First-principles data

* K2LiRhCl6 [Fm-3m]: an optimally tuned hybrid with spin-orbit coupling computed bandgap energy 4.8 eV
* cubic IrTeBr [F4̄3m, No. 216]: DFT-HSE06 computed Eg (direct) 1.65 eV
* antiperovskite ZnMn₃N(111) surface: DFT-r2SCAN electron work function 4.6 eV
* rhombohedral Gd₅H₇S₄ [R3m, No. 160]: DFT-PBE theoretical density 6.70 g/cm³, energy relative to competing phases -7 meV per atom, cohesive energy Ec 4.22 eV/atom
* tetragonal Mn₂UGe₂ [I4/mmm, No. 139]: DFT-r2SCAN magnetic moment per atom 0.0 Bohr magnetons per atom [experimental value: net moment 1.2 μB/atom (roughly, at a low temperature, by pulsed-field magnetisation, on a single crystal)]
* tetragonal PbIF [I4/mmm, No. 139]: DFT-HSE06 computed Eg (direct) 3.30 eV
* tetragonal MnBa₄O₄N [P4/nmm, No. 129]: DFT-r2SCAN formation energy from the elements -2.3 eV/atom
* cubic Mg₃Li₂Te₄ [P4̄3m, No. 215]: DD-RSH-CAM with spin-orbit coupling computed bandgap difference (lowest direct − fundamental, DD-RSH-CAM) 0.00 eV
* beta-pyrochlore Os₂KO₆: DFT-r2SCAN average volume per atom 14 A^3/atom [experimental value: volume 14.25 Å³/atom (diffraction)]
* Ti3GaB2 [Pmm2]: DFT-r2SCAN magnetic moment per atom 0.0 Bohr magnetons per atom
* cubic Cu₃O₄ [Pm3̄n, No. 223]: DFT-PBE average volume per atom 11 A^3/atom
* TiMoSn [P63/mmc]: DFT-r2SCAN average volume per atom 18 A^3/atom